When a neutral vacancy on the Ag sublattice (site 3 of 3) in La4PdAg3 (Pmm2, orthorhombic) (vs. pure elements, 32 atoms/cell) is calculated with DFT-PBEsol, the formation energy is 1.19 eV.
We ran DFT-HSE06 on the neutral N interstitial in MgRh4Ge6 (I-42m, tetragonal) (33-site supercell) and found that its DOS within ~0.4 eV of EF is 0.160 states/eV per atom.
We ran DFT (LDA) on neutral Pt on the Y site (6-fold site) in Y2Pt5Cu5 (Pmmm, orthorhombic) (vs. pure elements, 24 atoms/cell) (remark: doubtful: it includes the strain energy of another functional's geometry) and found that its formation energy is 4.34 eV.
When SrMgAg2Ga2(10-10) surface (P-3m1, trigonal) (11.6 Å thick) is calculated with DFT-r2SCAN, the surface energy γ is 1.07 J/m^2.
We ran PET-MAD-S 1.6 (machine-learned potential) on Ga3NPSb (P3m1, trigonal) and found that its K0 is 76 GPa.
We ran DFT-PBEsol on Sc3GeTe2(001) surface (Fddd, orthorhombic) (12.0 Å thick) and found that its surface energy γ is 1.43 J/m^2.
We ran DFT-PBEsol on MgCdHg3O5 (Cm) and found that its heat of formation is -0.88 eV/atom.
When a neutral vacancy on the Se sublattice in Cd5S3Se2 (Immm, orthorhombic) (vs. pure elements, 30 atoms/cell) is calculated with DFT-r2SCAN, the formation energy is 2.56 eV.
We ran rVV10 on SnAu2F8 (P-1, triclinic) and found that its volume per atom is 15.0 A^3/atom.
When Na2PtS2(010) surface (Immm, orthorhombic) (6.6 Å thick) is calculated with DFT-PBEsol, the surface energy γ is 0.32 J/m^2.
When a 2D form of Sr2TeBr2 (R-3m, rhombohedral) (3-layer) is calculated with HSEsol+SOC, the electron affinity (EA) is 2.78 eV.
We ran DFT-HSE06 on V4N2PAs (P-6m2, hexagonal) and found that its theoretical band gap is 0.00 eV.
We ran DFT-PBEsol on PaRu2In (I4/mmm, tetragonal) (-0.8% biaxial strain in the (001) plane) (remark: doubtful: the average over energy may be far from the value at the Fermi level itself, and can even change the other way) and found that its DOS within ~0.4 eV of EF is 1.006 states/eV per atom.
When the (100) surface of Ni2CuIn (I4/mmm) (5.8 Å film) is calculated with optB88-vdW, the surface energy γ is 1.69 J/m^2.
We ran DFT (LDA) on a neutral vacancy on the Rb sublattice in Cs3RbCu2P2 (Pm, monoclinic) (32-site supercell) (remark: doubtful: the moment doesn't fit the electron count, so bands are partly filled on this k-mesh) and found that its net magnetic moment of the simulation cell (spin only) is 0.739 μ_B and its maximum site-projected spin moment is 0.030 μ_B.
When SrS3 (Aea2) is calculated with SevenNet-0 (machine-learned potential) (remark: doubtful: it relaxed to a cell whose proportions differ from the given one's by over 8%), the Voigt–Reuss–Hill shear modulus is 4.68 GPa, the Hill Young's modulus EH is 13.30 GPa, the Voigt-Reuss-Hill Poisson ratio ν_VRH is 0.421, the aggregate compressional wave velocity VP is 3.436 km/s, the polycrystalline shear wave velocity is 1.267 km/s and the Debye temperature (elastic) is 144.2 K.
We ran HISS on Ni4Zn3Ge(100) surface (I4/mmm, tetragonal) (9.6 Å thick) and found that its theoretical band gap is 0.00 eV.
We ran HSE03 on Ta2Mo2SSe6I (Cm, monoclinic) (two widely spaced dopants) (remark: doubtful: the average over energy may be far from the value at the Fermi level itself, and can even change the other way) and found that its DOS within ~0.4 eV of EF is 0.303 states/eV per atom.
We ran B3PW91 on Ba3La3As2PSe3 (Cm) and found that its volume per atom is 32.7 A^3/atom.
We ran DFT-r2SCAN on Nb substituting for Ti (8-fold site) in Ti6MoCo5 (Immm) (1 in 12) (remark: doubtful: it includes the strain energy of another functional's geometry) and found that its substitution energy E_sub is 0.65 eV.
We ran SevenNet-l3i5 (machine-learned potential) on Fe5Ir(010) surface (Cmmm, orthorhombic) (8.6 Å thick) and found that its surface energy γ is 3.53 J/m^2.
When TiRuSi(010) surface (Pnma, orthorhombic) (5.9 Å thick) is calculated with DFT-HSE06, the workfunction is 4.62 eV.
When the (010) surface of CrFe2Rh3 (Cmmm) (5.6 Å film) is calculated with DFT-r2SCAN (remark: doubtful), the workfunction is 4.78 eV.
We ran DFT-HSE06 on the (100) surface of InGaSSe (Pmn21) (11.7 Å film) (remark: doubtful: it includes the strain energy of another functional's geometry) and found that its surface energy γ is 0.47 J/m^2.
When chalcopyrite ZnGeN2(110) surface (6.4 Å thick) is calculated with SOGGA (remark: doubtful: it includes the strain energy of another functional's geometry), the surface energy γ is 1.88 J/m^2.
We ran DFT-HSE06 on BaVNiP2(100) surface (I-4m2, tetragonal) (7.7 Å thick) and found that its net magnetization is 0.20 Bohr magnetons per atom.
When Tl on the In site (site 2 of 6) in In3GaP4 (R3m, rhombohedral) (1 of 18 replaced) is calculated with DFT-r2SCAN, the theoretical width of the largest electronic gap close to EF is 0.806 eV and the theoretical energy gap between occupied and unoccupied states is 0.806 eV. Experiment gives In0.75Ga0.25P (P63mc) a band gap of 1.6 eV (nanostructure, 10 K, photoluminescence assigned to band-to-band emission).
When PuRh3(111) surface (Pm-3m, cubic) (9.1 Å thick) is calculated with PET-OMat-S (machine-learned potential), the surface energy γ is 1.86 J/m^2.
When Ag7Cu (Cmmm) is calculated with DFT-r2SCAN, the volume per atom is 16.6 A^3/atom.
We ran DFT-r2SCAN on a neutral Hf vacancy (site 4 of 4) in VHf4TaC6 (P1) (36-atom cell) and found that its DOS within ~0.4 eV of EF is 0.244 states/eV per atom.
We ran DFT-HSE06 on Hf4Bi7Sb (I-42m) and found that its volume per atom is 26.4 A^3/atom.
We ran r²SCAN+D3(BJ) on Au on the Pd site (next to 3 Ge and 9 Pd) in Pd25Ge9 (P-3, trigonal) (1 of 25 replaced) and found that its DOS within ~0.4 eV of EF is 0.396 states/eV per atom.